Q: What does MACE-MPA-0 (machine-learned potential) give for scheelite zirconium orthogermanate?
A: The mean atomic volume is 10.9 Å^3/atom.
Experiment gives it a volume of 10.41 Å³/atom (diffraction).

Task: estimate the PBE result for N substituting for C (next to 3 Si and 1 Ta) in TaSiC2 in P3m1 (1 in 18) (remark: doubtful).
Answer: density of states N(E) averaged over approximately E$_F$ ± 0.4 eV 0.398 states/eV per atom

Task: estimate the PBE result for a (010) slab of Ge$_2$Sb$_2$Se$_5$ in Cm (slab thickness = 11.2 Å).
Answer: conduction band minimum below the vacuum level 3.78 eV

Task: estimate the PBE+D3(BJ) result for a $\mathrm{Cl_{Se}}$ center in vanadium(IV) selenide in P-3m1 (substituted fraction x = 1/18) (remark: doubtful).
Answer: total spin moment per cell 0.690 μ_B

Task: estimate the PBEsol result for the (110) surface of NiAl4 in I4/m (4.3 Å film).
Answer: density of states N(E) averaged over approximately E$_F$ ± 0.2 eV 0.686 states/eV per atom

Q: What does PBEsol give for a (100) slab of TiCd in P4/nmm (slab thickness = 4.3 Å)?
A: The surface energy γ is 1.60 J/m2.

Q: What does PBE give for Se substituting for Bi (next to 3 Ga and 1 In) in InGaBi2 in R3m (7.14% Se)?
A: The density of states N(E) averaged over approximately E$_F$ ± 0.4 eV is 0.155 states/eV per atom.

Task: estimate the MACE-MPA-0 (machine-learned potential) result for Hg4S2SeTe in Cm.
Answer: mean atomic volume 30.6 Å^3/atom

Task: estimate the EAM (force field) result for AuAg in P-6m2.
Answer: mean atomic volume 16.8 Å^3/atom

Q: What does r²SCAN give for a (010) slab of Ga$_2$AlAs$_3$ in Imm2 (slab thickness = 12.1 Å)?
A: The calculated E$_g$ is 1.21 eV.

Task: estimate the PET-OMat-S (machine-learned potential) result for Li substituting for Cu in GeCu2O4 in Fddd (1 in 8).
Answer: energy of substitution -2.44 eV

Q: What does PET-OMat-S (machine-learned potential) give for TaMoN2 in P-3m1?
A: The bulk elastic modulus is 341 GPa.